WSb2 (Pnnm) by WC => electronic DOS in a window of about ±0.4 eV centered on the Fermi energy 0.752 states/eV per atom
α-CoSO4, (100) in-plane biaxial strain of +1.2% by PBE => largest atomic spin magnetic moment 2.513 Bohr magnetons, energy relative to the unstrained structure 0.849 meV per atom, average in-plane stress (σxx + σyy)/2 (tensile > 0) 1.098 GPa [measured: unstrained CoSO4 (CrVO4 type, Cmcm): ordered moment 3.3 μB (for Co)]
Al4SbAs3 (P-43m) by LDA+SOC => single-crystal elastic constant C44 48.66 GPa
Ag3AsS3 (C2/c), -3% uniaxial strain along [001] by HSE06@PBE => theoretical smallest valence-to-conduction band gap at the same k-point 2.776 eV [measured: unstrained Ag3AsS3 (R3c): smallest direct gap 2.17 eV (optical absorption)]
CoNi3Si8 (Pmmm) by PET-OMat-S (machine-learned potential) => V/N 13.1 A^3/atom
InAlS3 (Cm), -2% uniaxial strain along [010] by B3LYP => theoretical smallest valence-to-conduction band gap at the same k-point 3.099 eV
KIn2CrF10 (Pmma) by r2SCAN => net magnetization 0.00 μB/atom
wurtzite CdSe (P63mc), +3% uniaxial strain along [0001], other dimensions held by Stillinger-Weber (force field) (remark: without LO-TO splitting) => top zone-centre optical mode 253 cm-1
InGe2GaSe5 (P3m1) by vdW-DF-cx (remark: doubtful) => electronic DOS in a window of about ±0.2 eV centered on the Fermi energy 0.100 states/eV per atom
hexagonal CdTe by HSE06@PBE => theoretical smallest valence-to-conduction band gap at the same k-point 1.494 eV [measured: CdTe (wurtzite, P63mc): band gap 1.53 eV (nanostructure, micro-photoluminescence)]
HfSiC2 (P-4m2) by PBEsol => enthalpy of formation 0.01 eV atom⁻¹
AlGaO3 (R3c), +1% [0001] uniaxial strain by HSE06@PBE => theoretical smallest valence-to-conduction band gap at the same k-point 5.674 eV [measured: AlGaO3 (alloy, R-3c): band gap 6.45 eV (film, XPS energy-loss onset)]